How well do first-principles methods describe alpha-CaAlF5?

Volume: calculated: PBE+D3(BJ) 13.51 Å³/atom; PBEsol 13.11 Å³/atom; SevenNet-0+D3(BJ) (machine-learned potential) 13.35 Å³/atom; r2SCAN 13.06 Å³/atom; PBE 13.61 Å³/atom; SevenNet-0 (machine-learned potential) 13.6 Å³/atom; r2SCAN+rVV10 12.91 Å³/atom; HSEsol 12.86 Å³/atom; HSE06 13.23 Å³/atom | expt.: 13.09 Å³/atom (diffraction)